{"compound": "perovskite CsCaH3", "space_group": "Pm-3m", "system": "gap: G0W0, wavelength: 589, thickness: 500", "method": "r²SCAN with independent particles and G0W0's gap, where absorption reaches 1 per μm", "threshold energy hν for an absorption coefficient of 1 per micron [eV]": 5.90}
{"compound": "Ti3Ga4", "space_group": "I4/mmm, No. 139", "method": "DFT-PBEsol", "theoretical density [g/cm³]": 6.39, "density of states at the Fermi level [per eV per atom]": 0.77}
{"compound": "Cd2Si2SbAs3", "space_group": "C2", "method": "r²SCAN+rVV10", "formation energy per atom [eV atom⁻¹]": -0.1}
{"compound": "Fe4SiP3", "space_group": "Pm, No. 6", "method": "DFT (r2SCAN)", "theoretical density [g/cm³]": 6.27, "energy relative to the most stable decomposition products [meV/atom]": 27, "E_coh [eV atom⁻¹]": 4.56, "density of states at the Fermi level [per eV per atom]": 0.38}
{"compound": "Pt3BrCl5", "space_group": "Cm", "method": "TASK", "calculated band gap Eg [eV]": 1.3}
{"compound": "TaSeS", "space_group": "P63mc", "method": "r²SCAN+rVV10", "cell volume per atom [Å³ per atom]": 21}
{"compound": "LiTaN2", "space_group": "R-3m", "method": "r²SCAN+rVV10", "cell volume per atom [Å³ per atom]": 10}
{"compound": "YBeB2", "space_group": "P6_3/mmc, No. 194", "method": "DFT (r2SCAN)", "cell volume per atom [Å³ per atom]": 12}
{"compound": "TlVO3", "space_group": "Cm, No. 8", "method": "hybrid DFT (HSE06)", "calculated min. direct gap [eV]": 3.32}
{"compound": "Cd4GeSe6", "space_group": "Cc, No. 9", "method": "HSEsol", "cell volume per atom [Å³ per atom]": 26, "lab value": "volume = 26.27 Å³/atom (293 K, diffraction)"}
{"compound": "MnF4", "space_group": "I4_1md, No. 109", "method": "r²SCAN+U", "current spin polarization along the optimal direction [%]": 0.0, "maximum altermagnetic spin splitting [eV]": 0.00, "average AM spin splitting [eV]": 0.000, "altermagnetic (AM) stabilisation energy ΔE = min(E_non-AM) − min(EAM) [meV per magnetic atom]": -6.6}
{"compound": "USb2", "space_group": "P4/nmm", "method": "r²SCAN+rVV10", "largest local moment [μB]": 2.26, "spontaneous magnetization [T]": 0.00, "magnitude of the spin polarization at the Fermi level [%]": 0.0, "lowest energy among non-FM spin configurations, referenced to FM [meV per magnetic atom]": -41, "lab value": "ordered moment = 1.88 μB (for U)"}